DFT results

ScInSb2S6 (#160), biaxial ε∥ = +1.5%, (0001) plane / HSE06 / calculated band gap: 1.14 eV
Mo2IrSi3 (P4/mmm), +3% biaxial strain in the (110) plane / HSE06 / calculated band gap: 0.00 eV
MgSe (#8) / WC / calculated band gap: 2.56 eV [observed: MgSe (zincblende, F-43m): band gap 4.0 eV]
chalcopyrite AgInTe2, under an applied pressure of 0.5 GPa / HSE06 / calculated band gap: 1.01 eV [observed: AgInTe2 (I-42d) at ambient pressure: band gap 1.0 eV (approximate)]
K2PdBr4 (I4/mmm) / PBEsol / calculated band gap: 1.32 eV [observed: K2PdBr4 (P4/mmm): optical gap 1.82 eV (single crystal, 8 K, optical absorption)]
La3Sb2S (#164) / r2SCAN+SOC / calculated band gap: 0.00 eV
ICl (Cmcm) / RS-DDH+SOC / calculated band gap: 3.37 eV
Ba3W2O9 (#166) / PBEsol / calculated band gap: 2.77 eV
PtPd2 (Cmcm), on the lattice of PtNi2 / HSE03 / calculated band gap: 0.00 eV
KAgH2 (C2/m) / vdW-DF-cx / calculated band gap: 1.44 eV
Li3PSSe3 (Cm) / evGW@r2SCAN / calculated band gap: 4.35 eV
La6IrO12 (#148), +1.6% [0001] uniaxial strain / HSE06 / calculated band gap: 2.28 eV
La2Pd4Pt3AuAg2 (#6) / HSE06 / calculated band gap: 0.00 eV
CaY2InO (#123) / HSE06 / calculated band gap: 0.00 eV
ScHf5 (P-62m) / HSE03 / calculated band gap: 0.00 eV
Mg4Te3S (Cm) / GLLB-SC / calculated band gap: 3.90 eV
TiMo2Si2C5 (#160), biaxial ε∥ = +2%, (0001) plane / HSE06 / calculated band gap: 0.00 eV
Tl2SnMg2Te4 (C2/m) / HSE06 / calculated band gap: 1.09 eV
LiY2AuO2Te2 (#115), in the unit cell of LiLa2AuO2Te2 / HSE06 / calculated band gap: 1.69 eV
D03 Fe3Ge, +2.4% [111] uniaxial strain / BEEF-vdW / calculated band gap: 0.00 eV
HfIrGa (#216), in the unit cell of HfIrSn / LDA / calculated band gap: 0.00 eV
AuCu2PS4 (#121) / B1WC / calculated band gap: 1.81 eV
Zn2Hg4Se3S3 (#1), in the unit cell of Cd2Hg4Se3S3 / HISS+SOC / calculated band gap: 1.04 eV
AlHF2 (C2/c) / DD-PBE0 / calculated band gap: 9.96 eV
Nb3W2Mo (#10), uniaxial [001] strain of +2.25%, laterally clamped / r2SCAN+SOC / calculated band gap: 0.00 eV
OsAsSe (#14) / PBEsol+U / calculated band gap: 0.98 eV
KZn4P3 (#166) / HSE06 / calculated band gap: 1.20 eV
WPt5 (#189), under an applied pressure of 6 GPa / HSE12s / calculated band gap: 0.00 eV
LaAg2SnGe (#107) / AM05 / calculated band gap: 0.00 eV
LiO (#187), shear strain of +1.5% between the [0001] and [11-20] directions / optB88-vdW / calculated band gap: 1.98 eV [observed: unstrained LiO (P63/mmc): optical gap 3.0 eV (powder, 295 K, UV/Vis diffuse reflectance)]
KInO2 (#160), in the unit cell of KScO2 / HSE06 / calculated band gap: 4.12 eV
T′-La2CuO4 (#139), biaxial ε∥ = -2%, (001) plane / vdW-DF3-opt1 / calculated band gap: 0.00 eV